{"compound": "MnSiN2", "space_group": "Pna21", "system": "In substituting for Si, 1 in 8", "method": "DFT (PBEsol)", "remark": "doubtful", "net spin magnetisation per cell [μ_B]": 0.178, "maximum site-projected spin moment [μ_B]": 3.395}
{"compound": "intermetallic TiAl₂(010)", "space_group": "Cmmm", "system": "film thickness 12.1 Å", "method": "EAM (force field)", "surface energy [J/m^2]": 1.09}
{"compound": "hafnium tin oxide (HfSnO₄)", "space_group": "P2₁/m", "system": "neutral Va_Hf, 24-atom host supercell, chemical potentials taken from the elemental phases", "method": "DFT-LDA", "ΔEf [eV]": 17.77}
{"compound": "indium gallium zinc oxide (InGaZnO₄)", "space_group": "R3m", "system": "(112̄0) slab, film thickness 6.6 Å", "method": "DFT-LDA", "calculated minimum vertical band gap [eV]": 1.750, "measured": "bulk InGaZnO4 (R-3m): band gap 3.27 eV (powder, optical gap)"}